Calculated properties

Within DFT-HSE06, monoclinic Ga2Al2BAs5 [Cm] (ordering with Cm symmetry, 53% of pairs unlike) is found to have a calculated band gap E_g of 1.47 eV. Within revTPSS, tetragonal RuRh2Ga3 [P4/mmm] is found to have a calculated band gap E_g of 0.00 eV. Within HSE06+D3, tetragonal CHN is found to have a calculated band gap E_g of 8.32 eV. Within HSE03, Cr3NbHf2N6 [P3m1] is found to have a calculated band gap E_g of 0.00 eV. monoclinic Hf2Zr2Se7Te [Pm] was studied in vdW-DF, where its calculated band gap E_g equals 0.00 eV. Within DFT-r2SCAN, monoclinic Mg2Cd3ZnS6 [P2/m] (ε_[001] = -3%, uniaxial) (remark: doubtful: the cell's symmetry or starting geometry may have kept it from a lower structure) is found to have a calculated band gap E_g of 0.71 eV. monoclinic TaPt2Se3Te3 [Cm] (at a pressure of 4 GPa) was studied in HSE12s+SOC, where its calculated band gap E_g equals 0.00 eV. triclinic Li4H16Sb3PC4O12 [P1] was studied in r2SCAN+rVV10, where its calculated band gap E_g equals 3.90 eV. rhombohedral ScZn3AlO6 [R3m] (biaxially strained by -1.5% in the (11-20) plane) was studied in DFT-HSE06, where its calculated band gap E_g equals 3.89 eV. Within PBEsol+SOC, tetragonal CuC4N6 [P4_2/mnm] (in the unit cell of MnC4N6) is found to have a calculated band gap E_g of 0.78 eV. Within HSE06@PBE, trigonal lanthanum lutetium oxide [P3m1] (biaxially strained by -0.8% in the (11-20) plane) is found to have a calculated band gap E_g of 5.95 eV. When LaLuO3 (Pnma) is measured, the optical gap is 5.6 eV (at an unstated temperature, on a single crystal). Ta3B4 [Immm] was studied in SCAN+rVV10, where its calculated band gap E_g equals 0.00 eV. Within TPSS, tetragonal Cu5SnSi [P4/mmm] (ε_[110] = -3%, uniaxial) is found to have a calculated band gap E_g of 0.00 eV. Within r2SCANh, trigonal BiSF [P3m1] is found to have a calculated band gap E_g of 2.23 eV. Within DD-r2SCANH, tetragonal zinc orthostannate [I-42d] (at a pressure of 2.5 GPa) is found to have a calculated band gap E_g of 3.37 eV. rhombohedral Ga2Ge3S3Te3 [R3m] was studied in DFT-HSE06, where its calculated band gap E_g equals 0.00 eV. cubic Cr2Ir [Fd-3m] (biaxially strained by +1% in the (001) plane) was studied in DFT-HSE06, where its calculated band gap E_g equals 0.00 eV. Within DFT-HSE06, cubic BaCaHf2O6 [Fm-3m] is found to have a calculated band gap E_g of 5.25 eV. orthorhombic Ta7In [Cmmm] (at a pressure of 9 GPa) was studied in DFT (LDA), where its calculated band gap E_g equals 0.00 eV. Within DFT-PBEsol, tetragonal platinum tetrafluoride [I4_1md] (ε_[110] = +1.5%, uniaxial) is found to have a calculated band gap E_g of 1.33 eV. trigonal TaNbSi3C5 [P3m1] (ε_[1-100] = +1%, uniaxial) was studied in DFT-PBEsol, where its calculated band gap E_g equals 0.00 eV. tetragonal Sr4Zr3O10 [I4/mmm] (ε_[100] = +1%, uniaxial) was studied in SCAN, where its calculated band gap E_g equals 3.77 eV. orthorhombic Sc5SeS4 [Immm] (ε_[100] = -1.5%, uniaxial) was studied in r2SCAN+D3(BJ), where its calculated band gap E_g equals 0.00 eV. monoclinic TlCu7O4 [C2/m] was studied in GW (G₀W₀@PBEsol), where its calculated band gap E_g equals 0.77 eV.